DFT results

Measurements on CaSe (Fm-3m) find a density of 3.82 g/cm³. At the DFT-r2SCAN level, zinc-blende calcium selenide shows an a of 6.559 Å, a calculated density of 2.802 g/cm3, a mean NN distance of 2.840 Å and an average bond length from Ca to its 4 closest atoms of 2.840 Å.
According to DFT-HSE06, Ir3CoSb4Te4 (R3) (-1.2% equibiaxial strain in (0001)) has an a of 8.889 Å, a unit-cell parameter c of 11.12 Å, a calculated density of 10.69 g/cm3, a mean NN distance of 2.585 Å, a minimum first-shell distance around Te of 2.572 Å and a longest Te–neighbour distance in the first coordination sphere of 2.785 Å.
According to DFT-r2SCAN, Zn2Cd4Se5Te (P3m1) (at a pressure of 1 GPa) has an a of 4.233 Å, a unit-cell parameter c of 21.09 Å, a calculated density of 5.597 g/cm3, a mean NN distance of 2.580 Å, a minimum first-shell distance around Se of 2.451 Å and a longest Se–neighbour distance in the first coordination sphere of 2.639 Å.
At the DFT-r2SCAN level, Ge3Si (P-4m2) (-1.5% uniaxial strain along [001]) shows an a of 3.982 Å, a unit-cell parameter c of 5.519 Å, a calculated density of 4.667 g/cm3, a mean NN distance of 2.413 Å, a minimum first-shell distance around Si of 2.404 Å and a longest Si–neighbour distance in the first coordination sphere of 2.404 Å.
At the DFT-r2SCAN level, NiRu5 (P-6m2) (at a pressure of 10 GPa) shows an a of 2.662 Å, a unit-cell parameter c of 12.43 Å, a calculated density of 12.28 g/cm3, a mean NN distance of 2.562 Å, a minimum first-shell distance around Ni of 2.527 Å and a longest Ni–neighbour distance in the first coordination sphere of 2.662 Å.
Measurements on InTe (tetragonal, I4/mcm) find a density of 6.29 g/cm³. At the rVV10 level, indium monotelluride (P-1) shows an a of 4.536 Å, a cell length b of 5.017 Å, a unit-cell parameter c of 6.622 Å, a calculated density of 6.022 g/cm3, a mean NN distance of 2.927 Å and an average bond length from Te to its 3 closest atoms of 2.958 Å.
According to DFT-r2SCAN, In2Pt2AgCd (P-4m2) (remark: doubtful: the k-mesh, or the interpolation on it, may be too coarse) has an a of 4.459 Å and a unit-cell parameter c of 6.437 Å.
According to DFT-r2SCAN, RuNb2 (Fmmm) has an a of 4.526 Å, a cell length b of 4.528 Å, a unit-cell parameter c of 9.686 Å, a calculated density of 9.598 g/cm3, a mean NN distance of 2.761 Å and an average bond length from Ru to its 8 closest atoms of 2.761 Å.
According to DFT-r2SCAN, Sn5S2Se2Te (R3m) (+2.4% biaxial strain in the (10-10) plane) has an a of 4.199 Å, a unit-cell parameter c of 54.95 Å, a calculated density of 5.491 g/cm3 and an out-of-plane strain ε⊥ for the (10-10) orientation of -1.820 %.
At the DFT-r2SCAN level, HgAu2SiS3Te (Cm) (+0.75% equibiaxial strain in (001)) shows an a of 9.187 Å, a cell length b of 7.781 Å, a unit-cell parameter c of 7.167 Å, a calculated density of 6.886 g/cm3, a mean NN distance of 2.307 Å and a minimum first-shell distance around Te of 2.556 Å.
According to DFT-r2SCAN, BiAg5Ba2S6 (C2/m) has an a of 13.86 Å, a cell length b of 4.234 Å, a unit-cell parameter c of 11.36 Å, a calculated density of 6.082 g/cm3, a mean NN distance of 2.660 Å and a β (conventional cell) of 95.25 deg.
At the DFT-r2SCAN level, ZnRuCa (Imma) shows an a of 5.154 Å, a cell length b of 5.453 Å, a unit-cell parameter c of 7.674 Å, a calculated density of 6.360 g/cm3 and a mean NN distance of 2.770 Å.
In the lab, RhAsSe (pyrite type, Pa-3) shows a density of 8.16 g/cm³ (298 K, X-ray density). According to DFT-r2SCAN, RhAsSe (Pmn21) has an a of 3.749 Å, a cell length b of 4.899 Å, a unit-cell parameter c of 5.975 Å, a calculated density of 7.772 g/cm3, a mean NN distance of 2.444 Å and an average bond length from Se to its 4 closest atoms of 2.502 Å.
According to DFT-r2SCAN, Al3Ti6C2N (Cm) has an a of 5.240 Å, a cell length b of 9.080 Å, a unit-cell parameter c of 7.073 Å, a calculated density of 4.136 g/cm3, a mean NN distance of 2.275 Å and a β (conventional cell) of 104.3 deg.
Experiment gives unstrained CdSiP2 (I-42d) a = 5.678 Å. Experiment gives unstrained CdSiP2 (chalcopyrite, I-42d) a density of 4 g/cm³. According to DFT-r2SCAN, cadmium silicon phosphide chalcopyrite (-1% equibiaxial strain in (001)) has an a of 5.636 Å, a unit-cell parameter c of 10.60 Å, a calculated density of 3.994 g/cm3, a mean NN distance of 2.326 Å, a minimum first-shell distance around Cd of 2.555 Å and a longest Cd–neighbour distance in the first coordination sphere of 2.555 Å.
According to DFT-HSE06, ordered Ba0.25Ca0.75S (P4/mmm) (at a pressure of 2 GPa) has an a of 4.156 Å, a unit-cell parameter c of 11.62 Å, a calculated density of 3.192 g/cm3, a mean NN distance of 2.816 Å and an average distance from the S site to its 6 nearest neighbors of 2.928 Å.
According to DFT-HSE06, SiGeN2O (P1) has an a of 5.285 Å, a cell length b of 5.462 Å, a unit-cell parameter c of 5.679 Å, a calculated density of 3.926 g/cm3, a mean NN distance of 1.700 Å and a minimum first-shell distance around Si of 1.634 Å.
At the DFT-r2SCAN level, Al3PAs2 (I-4m2) (-1% equibiaxial strain in (001)) shows an a of 3.927 Å, a unit-cell parameter c of 16.97 Å, a calculated density of 3.322 g/cm3, a mean NN distance of 2.411 Å, a minimum first-shell distance around As of 2.438 Å and a longest As–neighbour distance in the first coordination sphere of 2.438 Å.
According to r²SCAN+D3(BJ), TiPt2S3Se3 (Cm) (-0.75% biaxial strain in the (001) plane) has an a of 17.88 Å, a cell length b of 3.547 Å, a unit-cell parameter c of 5.783 Å, a calculated density of 6.985 g/cm3, a mean NN distance of 2.408 Å and a minimum first-shell distance around S of 2.324 Å.
At the DFT-r2SCAN level, Rb2PdO2 (Immm) shows an a of 3.198 Å, a cell length b of 6.202 Å, a unit-cell parameter c of 9.019 Å, a calculated density of 5.742 g/cm3, a mean NN distance of 2.397 Å and an average bond length from Rb to its 17 closest atoms of 3.296 Å.
According to DFT-r2SCAN, HgZrSe2 (R-3m) has an a of 3.782 Å, a unit-cell parameter c of 27.56 Å, a calculated density of 6.562 g/cm3 and a mean NN distance of 2.952 Å.
Experiment gives La2Ti2O7 (monoclinic layered perovskite, P21) a density of 5.78 g/cm³ (theoretical density from unit cell). At the DFT-r2SCAN level, lanthanum dititanate (C2/m) shows an a of 7.484 Å, a cell length b of 9.593 Å, a unit-cell parameter c of 5.157 Å, a calculated density of 4.440 g/cm3, a mean NN distance of 1.924 Å and a β (conventional cell) of 101.2 deg.
Experimentally, unstrained Mg2V2O7 (triclinic, P-1) has a density of 3.1 g/cm³ (observed density). According to DFT-r2SCAN, magnesium pyrovanadate (C2/m) (-1% equibiaxial strain in (100)) has an a of 6.451 Å, a cell length b of 8.524 Å, a unit-cell parameter c of 4.891 Å, a calculated density of 3.318 g/cm3, a mean NN distance of 1.769 Å and a minimum first-shell distance around Mg of 2.051 Å.
According to DFT-r2SCAN, In3AlSb4 (P-43m) has an a of 6.456 Å, a calculated density of 5.299 g/cm3 and a mean NN distance of 2.748 Å.
At the DFT-r2SCAN level, ordered Mg0.5Cd0.5S (P3m1) (-1% [1-100] uniaxial strain) shows an a of 4.065 Å, a unit-cell parameter c of 6.643 Å, a calculated density of 3.483 g/cm3, a mean NN distance of 2.472 Å, a minimum first-shell distance around Mg of 2.448 Å and a longest Mg–neighbour distance in the first coordination sphere of 2.467 Å.
At the DFT-r2SCAN level, BiIn2Au2Sb (P-4m2) (+1% equibiaxial strain in (001)) shows an a of 4.827 Å, a unit-cell parameter c of 6.688 Å, a calculated density of 10.17 g/cm3, a mean NN distance of 2.910 Å, a minimum first-shell distance around Sb of 3.025 Å and a longest Sb–neighbour distance in the first coordination sphere of 3.413 Å.
When Ni3Nb (Pmmn) is measured, a = 4.25, b = 5.11, c = 4.54 Å (diffraction, on the paper's own axes). According to DFT-r2SCAN, Ni3Nb (Pmmn) (-1.6% equibiaxial strain in (010)) has an a of 4.147 Å, a cell length b of 5.134 Å, a unit-cell parameter c of 4.439 Å, a calculated density of 9.452 g/cm3, a mean NN distance of 2.490 Å and a minimum first-shell distance around Nb of 2.535 Å.
According to DFT-r2SCAN, TaNbCo2Si2 (P-4m2) (-0.75% biaxial strain in the (001) plane) has an a of 3.927 Å, a unit-cell parameter c of 5.627 Å, a calculated density of 8.573 g/cm3, a mean NN distance of 2.415 Å, a minimum first-shell distance around Ta of 2.416 Å and a longest Ta–neighbour distance in the first coordination sphere of 2.416 Å.
At the DFT-r2SCAN level, ZrRh5 (P2/m) shows an a of 3.878 Å, a cell length b of 3.879 Å, a unit-cell parameter c of 6.195 Å, a calculated density of 11.36 g/cm3, a mean NN distance of 2.700 Å and an average bond length from Zr to its 12 closest atoms of 2.773 Å.
According to DFT-r2SCAN, CsLiSnBr4Cl2 (C2) has an a of 6.747 Å, a cell length b of 11.89 Å, a unit-cell parameter c of 8.083 Å, a calculated density of 3.329 g/cm3, a mean NN distance of 2.651 Å and a β (conventional cell) of 92.68 deg.
According to DFT-HSE06, La2MnO4 (I4/mmm) has an a of 3.942 Å, a unit-cell parameter c of 12.96 Å, a calculated density of 6.541 g/cm3, a mean NN distance of 2.187 Å, a minimum first-shell distance around O of 1.971 Å and a longest O–neighbour distance in the first coordination sphere of 2.350 Å.
According to HSE06+D3, tetrafluoroethylene (P21/c) has an a of 4.484 Å, a unit-cell parameter c of 6.319 Å, a calculated density of 2.154 g/cm3, a mean NN distance of 1.318 Å, a β (conventional cell) of 118.5 deg and a minimum first-shell distance around F of 1.318 Å.